Simulation summary

We ran PET-OMAD-S (machine-learned potential) on the (112̄0) surface of caesium oxide (space group R3̄m) (4.3 Å slab) and found that its surface energy is 0.11 J/m².
When Sc₂GaAlO₆ (space group R3) is calculated with PBE+rVV10L (remark: doubtful), the hole mass (harmonic mean over directions) is 1.289 m_e.
When NaNiO2 (C2/m) is measured, the ordered moment is 1 μB (monoclinic Jahn-Teller distorted layered structure, powder, for Ni, neutron diffraction). We ran LDA+U on O'3-sodium nickelate (space group C2/m) and found that its largest spin moment on one atom is 1.041 μB.
When a Se-on-Cl substitution (Se_Cl) in antiperovskite Na₃OCl (1 out of 8) is calculated with GGA-PBE, the net spin moment of the cell is 1 μB and the largest spin moment on one atom is 0.275 μB.
When the (112̄0) surface of InScO₃ (space group P3m1) (8.4 Å slab) is calculated with r2SCAN meta-GGA, the surface energy is 1.41 J/m².
When SiGeN₂O (space group P2₁) is calculated with MACE-MPA-0+D3(BJ) (machine-learned potential), the volume is 12.9 Å³ per atom.
When Bi₄O₄IBr₃ (space group Pm) is calculated with DFT-LDA (remark: doubtful), the hole mass (harmonic mean over directions) is 1.048 m_e.
We ran r2SCAN meta-GGA on MgAg₂Cd (space group Fm3̄m) and found that its density of states within about 0.2 eV of the Fermi level is 0.249 states/eV per atom and its mean Fermi velocity is 14.40 10⁵ m/s.